spinel CoRh2O4 ((001) biaxial strain, ε = +2%) was studied in PBEsol+U (remark: doubtful), where its directional harmonic mean hole mass ⟨1/mh*⟩⁻¹ equals 4.308 m₀.
Within r2SCAN, Mg3SnSe2Te2 (Pmmm) is found to have a cell parameter a of 4.103 angstrom, a cell length b of 5.987 angstrom, a c-axis lattice parameter of 8.252 angstrom, a mass density of 4.954 g/cm3, an avg. NN distance rNN of 2.872 angstrom and a shortest Mg–neighbor distance in the first coordination shell of 2.799 angstrom.
Within PBEsol, copper gallium selenide (CuGaSe2) (P63/mmc) (+3% biaxial strain parallel to (0001), zero out-of-plane strain) (remark: doubtful) is found to have a density of states within about 0.2 eV of the Fermi energy of 0.041 states/eV per atom.
Within PBE, Ca2AsH (P4/mmm) is found to have a bulk modulus B of 43 GPa.
Pb5ZnS5Se (P2) was studied in PBEsol, where its average volume per atom equals 25.6 Å^3/atom.
Sr2SBr2 (Ibam) was studied in MACE-MPA-0 (machine-learned potential), where its enthalpy of formation equals -2.13 eV/atom.
Within PBE, indium gallium aluminum sulfide (InGa2AlS6) (Cm) (remark: doubtful) is found to have a directional harmonic mean hole mass ⟨1/mh*⟩⁻¹ of 1.069 m₀.
Within B3LYP, lead tin oxide (PbSnO3) (Amm2) is found to have a calculated energy band gap of 2.80 eV. Experimentally, PbSnO3 (Fd-3m) has a band gap of 2.8 eV (powder, UV-vis diffuse reflectance).
Mo4Se7Te (Pm) (+4.5% biaxial strain in the (001) plane, other dimensions held) was studied in PBE+D3(BJ), where its directional harmonic mean hole mass ⟨1/mh*⟩⁻¹ equals 0.809 m₀, its strain energy equals 49.17 meV per atom and its ⟨σ∥⟩ (tension positive) equals 8.123 GPa.
Within PBE+U, lithium nickel aluminum oxide (LiNi2AlO4) (P4/nmm) is found to have a max. atomic spin moment ms of 1.750 Bohr magnetons.
Within PBE0@PBE, magnesium cadmium zinc telluride (MgCd3Zn2Te6) (P3m1) is found to have a calculated energy band gap of 2.44 eV.
Within MACE-MPA-0 (machine-learned potential), zinc lead arsenide (Zn2PbAs) (Pm) (remark: doubtful; without LO-TO splitting) is found to have a top zone-centre optical mode of 121 cm^-1.
chromium aluminum nitride (Cr3AlN) (Pm-3m) was studied in r2SCAN, where its density of states within about 0.2 eV of the Fermi energy equals 0.947 states/eV per atom.
Al6PAs5 (Cm) was studied in LDA (remark: doubtful), where its average electron effective mass equals 0.37 m₀.
Within PBE, WC-type NbN (uniaxial strain ∥ [1-100]: +3%) is found to have a min. optical phonon freq. at Γ (imag. as negative) of 488.8 cm^-1.
NiAg3 intermetallic (Pm-3m) was studied in PBEsol, where its enthalpy of formation equals 0.19 eV/atom.
Within PBEsol, strontium manganese sulfide (Sr2MnS4) (I4/mmm) ((001) biaxial strain, ε = +1.2%) is found to have a cell parameter a of 4.591 angstrom, a c-axis lattice parameter of 14.64 angstrom, a mass density of 3.856 g/cm3, an avg. NN distance rNN of 2.488 angstrom, a shortest Sr–neighbor distance in the first coordination shell of 2.900 angstrom and a maximum first-shell Sr–neighbour separation r_max of 3.261 angstrom.
cadmium nitride (Cd4N) (Pm-3m) was studied in PBEsol, where its mass density equals 8.029 g/cm3, its avg. NN distance rNN equals 2.478 angstrom, its cell parameter a equals 4.577 angstrom and its average first-shell bond length around the Cd site equals 2.921 angstrom.
strontium hafnium oxide (SrHfO3) (P4/mbm) ([110] axis strained by +1.5%, remaining dimensions unchanged) was studied in r2SCAN, where its strain energy equals 2.759 meV per atom and its σ (uniaxial, tension positive) equals 4.547 GPa.
Within r2SCAN, TeSe3 (Cmmm) is found to have a calculated energy band gap of 0.00 eV.
Within PBE, Nb2CN (Pmm2) (-2% biaxial strain in the (100) plane) is found to have an average volume per atom of 10.9 Å^3/atom.
indium aluminum phosphide (In4AlP5) (Cm) was studied in PET-MAD-S 1.6 (machine-learned potential), where its average volume per atom equals 24.6 Å^3/atom.
Within AM05, Cr3C2N (P-62m) (+0.8% biaxial strain in the (0001) plane) (remark: doubtful) is found to have a density of states within about 0.2 eV of the Fermi energy of 0.390 states/eV per atom, a strain energy of 2.346 meV per atom and a ⟨σ∥⟩ (tension positive) of 6.062 GPa.
Within SevenNet-l3i5 (machine-learned potential), Mn3Co3GaPb intermetallic (P4mm) is found to have a min. optical phonon freq. at Γ (imag. as negative) of 92.13 cm^-1.